| formula | symmetry | method | remark | calculated band gap [eV] | measured |
|---|---|---|---|---|---|
| tetragonal LiInSn₂Sb₄ | I4̄2m | DFT-HSE06 | - | 0.30 | - |
| triclinic Sc₁₇Mo₃TcO₃₅F | P1 | DFT-r2SCAN | - | 0.54 | - |
| cubic YMgPd₂ | Fm3̄m | DFT-r2SCAN | - | 0.00 | - |
| tetragonal MgAl₂O₄ | I4₁/amd | DFT-r2SCAN | - | 5.63 | - |
| rhombohedral C₄₉O | R3m | DFT-HSE06 | - | 1.47 | - |
| Ac3FeAl2O9 | P-3m1 | DFT-HSE06 | - | 3.69 | - |
| trigonal Y₄Cu₂Te₃ | P3̄m1 | DFT-r2SCAN | - | 0.00 | - |
| trigonal Ca₁₄Ac₇P₆NI₂₈ | P3 | DFT-HSE06 | - | 2.90 | - |
| Ga2TeSe | P63mc | r2SCAN+rVV10 | - | 0.89 | GaTe0.5Se0.5 (alloy, monoclinic, C2/m): band gap = 1.8 eV (nanostructure, photoluminescence) |
| rhombohedral Rh₂(SO₄)₃ | R3̄ | DFT-HSE06 | - | 3.66 | - |
| LaPO4 | P21/c | DFT-HSE06 | - | 7.49 | optical gap = 8.0 eV (host exciton creation energy near 10 K) |
| monoclinic Ca₂Sb₂O₅ | P2₁/m | DFT-HSE06 | - | 3.42 | - |
| tetragonal KPt₄CdB₂ | I4̄2m | DFT-r2SCAN | - | 0.00 | - |
| trigonal Bi₃Al₃W₂S₁₃ | P312 | HSE06+D3 | - | 1.34 | - |
| tetragonal NaPrTe₂ | I4₁/amd | DFT-HSE06 | 4f levels left out | 1.59 | - |
| triclinic Ca₁₇CuMo₅ReO₃₆ | P1 | DFT-HSE06 | - | 1.68 | - |
| Li23Zr12N23 | P31m | DFT-r2SCAN | - | 1.16 | - |
| 1T-HfS2 | P-3m1 | r2SCAN+rVV10 | - | 1.33 | band gap = 1.96 eV (n-type) |
| orthorhombic GeOsS | P2₁2₁2₁ | DD-r2SCANH with spin-orbit coupling | - | 0.90 | - |
| rhombohedral SiTe₂ | R3 | DFT-HSE06 | - | 1.95 | - |
| tetragonal YCuTh₂O₅Se | P4/nmm | DFT-HSE06 | - | 2.53 | - |
| orthorhombic Tl₂SrCdF₆ | Pmma | DFT-HSE06 | - | 4.08 | - |
| rhombohedral NaAgF₂ | R3̄m | DD-r2SCANH with spin-orbit coupling | - | 5.67 | - |
| hexagonal ordered GaSb₀.₇₅As₀.₂₅ | P6₃mc | DFT-HSE06 | - | 0.73 | GaSb0.75As0.25 (alloy, F-43m): band gap = 0.68 eV (polycrystal, 300 K, optical) |
| monoclinic ThAs₃N | P2₁/m | r2SCAN+rVV10 | - | 0.00 | - |
| triclinic Ag₈Mn₇HfF₄₈ | P1̄ | r2SCAN+U | - | 0.54 | - |
| orthorhombic CsBa₃(CN₂)(N₃)F₄ | Cmme | DFT-HSE06 | - | 4.00 | - |
| Ti5TaAlSnO | Pmn21 | DFT-r2SCAN | - | 0.00 | - |
| rhombohedral Os₄PoTe₇ | R3 | r2SCAN+rVV10 | - | 0.00 | - |
| tetragonal CsAlTa₈SiTe₈ | P4 | DFT-HSE06 | without spin-orbit coupling | 0.00 | - |
| triclinic NiAl₃V₄O₁₆ | P1̄ | r2SCANh | - | 1.82 | - |
| TaIrSi | F-43m | DFT-HSE06 | - | 1.46 | - |